At the DFT (PBEsol) level, Sr2Ag in I4/mmm (on the lattice of Ba2Ag) (remark: doubtful) shows a near-Fermi-level density of states (DOS, window half-width ≈ 0.2 eV) of 1.010 states/eV per atom.
At the DFT (PBEsol) level, A15 Nb3Sn in Pm-3n (-2% uniaxial strain along [111]) shows a lowest optical phonon frequency at Γ (imaginary shown as negative) of 88.55 cm^-1.
At the DFT (r2SCAN) level, Li4NBr in R-3m shows an effective mass of electrons of 0.40 mₑ.
According to DFT (r2SCAN), RhAgO2 in P6_3/mmc has a calculated minimum direct band gap of 1.105 eV.
At the DFT (PBEsol) level, LaLuCu2O2Te2 in P4mm (remark: doubtful: two programs disagree under PBEsol) shows an aggregate shear-wave velocity VS of 1.769 km/s and a Debye temperature ΘD from the average sound velocity of 223.8 K.
At the OFR2 level, Ti3Rh in Pm-3n shows a cell volume per atom of 15 A^3/atom.
At the DFT (r2SCAN) level, TaNbW2Mo8 in P-1 (+1.2% biaxial strain in the (100) plane) (remark: without LO-TO splitting) shows a highest-frequency Γ mode without LO–TO splitting of 275 cm^-1.
According to DFT (PBEsol), HfCaN2 in P4/nmm (remark: without LO-TO splitting) has a highest-frequency Γ mode without LO–TO splitting of 756 cm^-1.
According to hybrid DFT (HSE06), Ga4HgAs4S in R3m has a calculated electronic band gap of 1.1 eV.
According to DFT (PBEsol), InCu2Mg3 in P4/mmm has a near-Fermi-level density of states (DOS, window half-width ≈ 0.2 eV) of 0.332 states/eV per atom.
At the SevenNet-0 (machine-learned potential) level, Ta2SrPb3O9 in P6_3/m shows an elastic stiffness constant C44 of 19.24 GPa, a Γ-point frequency of the computational cell's topmost phonon branch of 744.7 cm^-1, a Poisson's ratio (Voigt–Reuss–Hill average) of 0.379, an isotropic aggregate VP of 3.691 km/s, an aggregate shear-wave velocity VS of 1.629 km/s and a Debye temperature ΘD from the average sound velocity of 214.8 K.
At the DFT (r2SCAN) level, AgAlS2 in R-3m (-2.4% uniaxial strain along [1-100]) (remark: without LO-TO splitting) shows a highest-frequency Γ mode without LO–TO splitting of 470 cm^-1.
At the DFT (r2SCAN) level, low quartz (SiO2) (at 3 GPa) shows an elastic stiffness constant C33 of 136.2 GPa, an elastic stiffness constant C44 of 61.91 GPa, a Poisson's ratio (Voigt–Reuss–Hill average) of 0.173, an isotropic aggregate VP of 6.364 km/s, an aggregate shear-wave velocity VS of 4.002 km/s and a Debye temperature ΘD from the average sound velocity of 575.4 K. Experimentally, SiO2 (P3121) at ambient pressure has a transverse speed of sound of 4.09 km/s (295 K, Voigt-Reuss-Hill average of measured elastic constants). Experimentally, SiO2 (quartz, P3121) at ambient pressure has a C44 of 57.94 GPa (single crystal, constant electric field), a Poisson's ratio of 0.077 (single crystal, isotropic average), a longitudinal speed of sound of 6.06 km/s and a Debye temperature of 586 K (single crystal). Experimentally, SiO2 (α-quartz, P3121) at ambient pressure has a C33 of 107.2 GPa (298 K, constant electric field).
According to DFT (r2SCAN), Mg2SnSiN4 in I-42m (at 20 GPa) has a lowest optical phonon frequency at Γ (imaginary shown as negative) of 206.2 cm^-1, a κl,avg (300 K) of 62.92 W m-1 K-1, a lattice contribution to the thermal conductivity normal to the c axis at 300 K of 68.48 W m-1 K-1, a c-axis lattice thermal conductivity at 300 K of 51.79 W m-1 K-1 and a lattice thermal conductivity (κxx + κyy + κzz)/3 at 300 K with one isotope per element of 71.55 W m-1 K-1.
At the hybrid DFT (HSE06) level, Rh2Fe2SrBaP4 in C222 shows an isotropic aggregate VP of 5.412 km/s, an aggregate shear-wave velocity VS of 3.143 km/s and a Debye temperature ΘD from the average sound velocity of 396.4 K.
At the hybrid DFT (HSE06) level, Zn4YMg in P6/mmm shows a B0 of 63 GPa.
At the DFT (PBEsol) level, TiLu2O5 in C2/c (remark: doubtful) shows an effective mass of electrons of 3.20 mₑ.
According to DFT (r2SCAN), MnSbO2I in P21/m (remark: not the ground state) has a net spin moment of 1.0 Bohr magnetons per atom.
At the DFT (PBEsol) level, Pd2Rb3CsH8 in P-4 shows an ε(0) of 6.
At the DFT (PBEsol) level, NbS in P-6m2 (+2% biaxial strain in the (10-10) plane) shows a cell volume per atom of 15 A^3/atom. Experiment gives unstrained NbS (P-6m2) a volume of 15.55 Å³/atom (diffraction).
At the DFT (r2SCAN) level, MoSbF6 in R-3 shows a maximum local spin moment of 1.997 μB.
According to SG4, Al6Pt5Ru in C2/m has a near-Fermi-level density of states (DOS, window half-width ≈ 0.4 eV) of 0.346 states/eV per atom.
At the hybrid DFT (HSE06) level, TaAlO4 in Cmmm shows a calculated minimum direct band gap of 3.406 eV.
At the DFT (r2SCAN) level, Ge2Sn5Si in Cmm2 (+3% biaxial strain in the (001) plane) shows a d_max from Si to its first coordination shell of 2.658 Å and a strain component in the direction normal to (001) of -3.007 %.